According to LDA, ZrMo2CrN4 (space group P3m1) has a net moment of 0.16 μB per atom.
At the MS-PBEl level, LaNiNb2O7F (space group P4/mmm) shows a net moment of 0.17 μB per atom.
At the PBEsol level, BaBiNiO6 (space group P312) (with the lattice vectors of BaPtBiO6) shows a net moment of 0.11 μB per atom.
At the PBEsol level, Cl3CoTl (space group P63/mmc) (↑↑↓↓ spin order) shows a net moment of 0.00 μB per atom.
At the r2SCAN level, Co2NiAl2 (space group R3m) shows a net moment of 0.53 μB per atom.
According to PBEsol, Fe2MgPd9 (space group I4/mmm) (I4/mmm configuration, 67% heteroatomic pairs) has a net moment of 0.70 μB per atom.
According to PBEsol, Au2MnPt9 (space group P4/mmm) ((100) biaxial strain, ε = +1.5%) has a net moment of 0.38 μB per atom.
According to HISS, Cr2InO6Ta (space group R3) has a net moment of 0.20 μB per atom.
At the mBEEF level, Cs3ErO8V2 (space group P-3m1) shows a net moment of 0.21 μB per atom.
According to HSE06, Mn2S3 (space group R-3c) (ε_biax = -1.5% in the (0001) plane, all other strains zero) has a net moment of 0.00 μB per atom.
According to AM05, Fe3SiW2 (space group P63/mmc) (magnetic moments in a 120° arrangement) has a net moment of 0.00 μB per atom.
According to GAM, Fe4V3 (space group I4/mmm) (remark: doubtful) has a net moment of 0.92 μB per atom.
According to r2SCAN, F6GaKNi (space group P312) has a net moment of 0.22 μB per atom.
At the vdW-DF2 level, CrFeO6Sr4 (space group C2/m) (under uniaxial strain of +1.6% in the [001] direction, other dimensions fixed) shows a net moment of 0.15 μB per atom.
According to optPBE-vdW, Co3Sn2 (space group P4/mmm) (remark: doubtful) has a net moment of 0.62 μB per atom.
At the HSE06 level, S3SrV (space group Cmc21) shows a net moment of 0.20 μB per atom.
According to r2SCAN, O2Rb5RhTe (space group P4/mmm) (with the lattice vectors of Rb5RhSeO2) has a net moment of 0.22 μB per atom.
At the r2SCAN level, Co2Fe3Ni2 (space group Imm2) (remark: doubtful: it relaxed to a cell whose proportions differ from the given one's by over 8%) shows a net moment of 1.96 μB per atom.
At the PBEsol level, GaMnRh2 (space group Fm-3m) (noncoplanar tetrahedral spin state) shows a net moment of 0.00 μB per atom.
At the PBEsol level, MnS2Te (space group R-3m) ((0001) biaxial strain, ε = +2%) shows a net moment of 0.53 μB per atom.
According to r2SCAN, O14Sr5V5 (space group P-3m1) has a net moment of 0.21 μB per atom.
According to PBEsol+SOC, NpAu2Ge2 (space group I4/mmm) (remark: not the ground state) has a net moment of 0.73 μB per atom.
At the r2SCAN level, MnAu2Ag6 (space group P-1) shows a net moment of 0.49 μB per atom.
At the HSE12s level, Ni2O7V2 (space group C2/c) (remark: not the ground state) shows a net moment of 0.36 μB per atom.
At the PBEsol level, AsLiMn (space group P4/nmm) (remark: not the ground state) shows a net moment of 0.90 μB per atom.
At the TASK level, Os2Pu (space group P63/mmc) (remark: doubtful) shows a net moment of 1.46 μB per atom.
According to BEEF-vdW, Ca2Hf2Ni11Pd (space group I4/mmm) has a net moment of 0.10 μB per atom.
According to HSE06, CaF6InV (space group P312) (+2% uniaxial strain parallel to [0001]) has a net moment of 0.22 μB per atom.
At the EV93 level, CoMn2Pd9 (space group P4/mmm) shows a net moment of 1.02 μB per atom.
At the WC level, Fe6ZnSi (space group P-6m2) shows a net moment of 1.57 μB per atom.
According to LDA, Co2HfIn2Ir2Zr (space group P-4m2) ((001) biaxial strain, ε = -2.4%) has a net moment of 0.00 μB per atom.
Experiment gives Fe3Sn (P63/mmc) a saturation moment per atom of 1.7 μB (single crystal, 2 K, SQUID magnetometry). According to HSE06, Fe3Sn (space group Pm-3m) has a net moment of 2.14 μB per atom.